{"compound": "VPtSi", "space_group": "F4̄3m, No. 216", "method": "MACE-MPA-0 (machine-learned potential)", "frequency of the lowest Γ-point optical mode (negative values denote imaginary frequencies) [cm⁻¹]": 211.9}
{"compound": "hcp zinc", "space_group": "P6₃/mmc, No. 194", "system": "pressurized to 10 GPa", "method": "r2SCAN", "volume strain ε_V [%]": -9.711}
{"compound": "MoCr₂Si₆", "space_group": "C222, No. 21", "method": "PBE", "remark": "doubtful: the gap is so narrow that the bands may be inverted", "m_h* (harmonic average over directions) [m_e]": 0.750}
{"compound": "gold monosulfide (AuS)", "space_group": "P6₃mc, No. 186", "method": "PW91", "volume per atom [Å³ per atom]": 23}
{"compound": "fcc iridium", "space_group": "Fm3̄m, No. 225", "system": "under biaxial strain of +0.75% in the (111) plane", "method": "GFN1-xTB (tight binding)", "volume per atom [Å³ per atom]": 15, "expt.": "unstrained Ir (Fm-3m): volume 14.15 Å³/atom (diffraction)"}
{"compound": "Ti2NbCN2", "space_group": "Amm2", "method": "r2SCAN", "distance from C to its farthest first-shell neighbor [Å]": 2.183}
{"compound": "sodium calcium orthosilicate (Na₂CaSiO₄)", "space_group": "I4̄2m, No. 121", "method": "PBEsol", "CBM effective mass [m_e]": 0.45}
{"compound": "SiGe", "space_group": "P6₃/mmc, No. 194", "method": "PBE", "density of states within about 0.2 eV of the Fermi energy [states/eV per atom]": 0.368, "average v_F [10⁵ m/s]": 11.34, "shear modulus (VRH average) [GPa]": 25.38, "Hill Young's modulus E_H [GPa]": 68.13, "total-energy difference E − E_Imm2 [meV atom⁻¹]": 319.9}